Task: estimate the MACE-MPA-0 (machine-learned potential) result for Ba2SrTi3O9 [P3m1] (+0.75% biaxial strain in the (001) plane) (remark: doubtful: the cells may differ in a second way, such as a distortion that only some of them made, so their differences needn't come from the stated change).
Answer: average volume per atom 13.3 Å³ per atom

Task: estimate the MS2 result for Be2GaN2Cl [P-6m2, no. 187].
Answer: average volume per atom 10.0 Å³ per atom

Task: estimate the PET-OMat-S+D3(BJ) (machine-learned potential) result for indium gallium antimonide (InGaSb2) [P3m1, no. 156] (+2% (0001) biaxial strain).
Answer: average volume per atom 32.9 Å³ per atom

Q: What does optB88-vdW give for B2 ZrPd [Pm-3m, no. 221]?
A: The average volume per atom is 18.7 Å³ per atom.

Q: What does PBE+D3 give for LiSbO2 [P3m1, no. 156] (external pressure of 1 GPa)?
A: The average volume per atom is 14.9 Å³ per atom.

Task: estimate the PBE result for yttrium indium nitride (YInN2) [R-3m, no. 166].
Answer: average volume per atom 14.0 Å³ per atom

Q: What does CHGNet 0.3.0 (machine-learned potential) give for PdAu3 [P-6m2]?
A: The average volume per atom is 17.4 Å³ per atom.

Task: estimate the PBEsol result for Sc2Nb2AuCu intermetallic [Cm, no. 8] (-0.75% (001) biaxial strain).
Answer: average volume per atom 17.6 Å³ per atom

In the lab, Os (P63/mmc) at ambient pressure shows a volume of 13.98 Å³/atom (diffraction).
Q: What does PBE give for osmium (Os) [P63/mmc, no. 194] (external pressure of 4 GPa)?
A: The average volume per atom is 14.1 Å³ per atom.

Measurements on Al2O3 (R-3c) at ambient pressure find a volume of 8.47 Å³/atom (diffraction).
Q: What does PBEsol give for alpha-alumina [R-3c, no. 167] (external pressure of 7.5 GPa)?
A: The average volume per atom is 8.3 Å³ per atom.

When PbTiO3 (P4mm) is measured, the volume is 12.66 Å³/atom (90 K, diffraction).
Task: estimate the PBEsol result for cubic lead titanate.
Answer: average volume per atom 12.2 Å³ per atom

Q: What does PBEsol give for Al5P3AsSb [R3m, no. 160] (remark: doubtful: it relaxed to a cell whose proportions differ from the given one's by over 8%)?
A: The average volume per atom is 22.5 Å³ per atom.